First-principles data

8H-ZnS(21-30) slab
functional: r2SCAN+rVV10
surface energy: 0.76 J/m2

Ti2Nb2SiC3 (space group P63/mmc), (20-23) surface
functional: r²SCAN
surface energy: 2.36 J/m2

cubic aluminum chromium telluride (AlCr₄Te₈) (space group F-43m, no. 216)
functional: r²SCAN
formation energy: -0.45 eV/atom

monoclinic SrZnB₂O₅ (space group C2, no. 5)
functional: a hybrid's calculation of manganese's light (HSE06 ΔSCF on r2SCAN+U's structure, scaled to measurement)
energy of Mn²⁺'s emission: 1.417 eV

tetragonal Nd₄GeSe₃ (space group I4/mmm, no. 139)
functional: r2SCAN+rVV10
shear modulus: 46 GPa
Young's modulus: 115 GPa

orthorhombic molybdenum ruthenium boride (Mo₂RuB₂) (space group Pnnm, no. 58), (100) face
functional: r²SCAN
work function: 4.47 eV

monoclinic cesium silver telluride (CsAg₃Te₂) (space group C2/m, no. 12)
functional: HSE
calculated least direct gap: 1.08 eV

tetragonal tantalum gallium boride (Ta₅GaB₂) (space group I4/mcm, no. 140), (211) face
functional: the study of adsorption in HSE06+D4 (starting from r2SCAN's structures)
adsorption energy of OH by HSE06+D4: -2.802 eV